DFT results

trigonal Sc<sub>3</sub>GeS<sub>2</sub> (P-3m1) | PBEsol | bulk modulus B: 95 GPa
hexagonal NbRu<sub>5</sub> (P-62m) | PBEsol | bulk modulus B: 307 GPa
VWB4 (Immm) | PET-OMat-S (machine-learned potential) | bulk modulus B: 272 GPa
tetragonal TaRhAuMn (I-4m2) | MACE-MPA-0 (machine-learned potential) | bulk modulus B: 179 GPa
tetragonal Y<sub>3</sub>ZrSn<sub>2</sub> (P-4m2) | PET-OMAD-S (machine-learned potential) | bulk modulus B: 64 GPa
monoclinic W<sub>2</sub>Ta<sub>3</sub> (C2/m) | HSE06 | bulk modulus B: 247 GPa [expt.: Ta0.6W0.4 (alloy, Im-3m): bulk modulus = 237.9 GPa (298 K, ultrasonic pulse superposition)]
tetragonal Nb<sub>4</sub>CuGa (I422) | PBEsol | bulk modulus B: 186 GPa
orthorhombic MoB<sub>2</sub> (Pmmn) | PET-OMAD-S (machine-learned potential) | bulk modulus B: 271 GPa [expt.: MoB2 (R-3m): bulk modulus = 299 GPa (powder, synchrotron XRD in a diamond anvil cell)]
trigonal In<sub>4</sub>P<sub>2</sub>AsSb (P3m1) | PET-OMat-S (machine-learned potential) | bulk modulus B: 47 GPa
rhombohedral Lu<sub>2</sub>YAlO<sub>6</sub> (R-3) | PET-OMAD-S (machine-learned potential) | bulk modulus B: 134 GPa
half-Heusler LuNiSb (F-43m), under 2 GPa pressure | PBEsol | bulk modulus B: 116 GPa
tetragonal Cd<sub>4</sub>ZnO<sub>5</sub> (I4) | MACE-MPA-0 (machine-learned potential) | bulk modulus B: 121 GPa
tetragonal TiNb<sub>2</sub>Ru<sub>3</sub> (P4/mmm) | PBEsol | bulk modulus B: 248 GPa
cubic CaScZnGa (F-43m) | PBEsol | bulk modulus B: 59 GPa
tetragonal Be<sub>2</sub>SnGeAs<sub>4</sub> (I-4) | PBEsol | bulk modulus B: 71 GPa
SrPdZnAl2 (I4mm) | HSEsol | bulk modulus B: 69 GPa
hexagonal Ti<sub>2</sub>RhPtZn<sub>2</sub> (P-6m2) | HSE06 | bulk modulus B: 171 GPa
hexagonal LaTlSe<sub>2</sub> (P6<sub>3</sub>/mmc) | PBEsol | bulk modulus B: 40 GPa
trigonal ZnCd<sub>5</sub>Se<sub>2</sub>Te<sub>4</sub> (P3m1) | PET-OMat-S (machine-learned potential) | bulk modulus B: 38 GPa
monoclinic CaCdH<sub>2</sub>O<sub>2</sub>F<sub>2</sub> (Pm) | LDA | bulk modulus B: 96 GPa
K5LiO2Po (P4/mmm) | PET-MAD-S 1.6 (machine-learned potential) | bulk modulus B: 22 GPa
Na2LaBiTe4 (P2/m) | PET-MAD-S 1.6 (machine-learned potential) | bulk modulus B: 32 GPa
tetragonal HfCdZn (P4/nmm) | PBEsol | bulk modulus B: 93 GPa
triclinic Ag<sub>2</sub>HgBr<sub>2</sub>I<sub>2</sub> (P1) | PET-OMat-S (machine-learned potential) | bulk modulus B: 11 GPa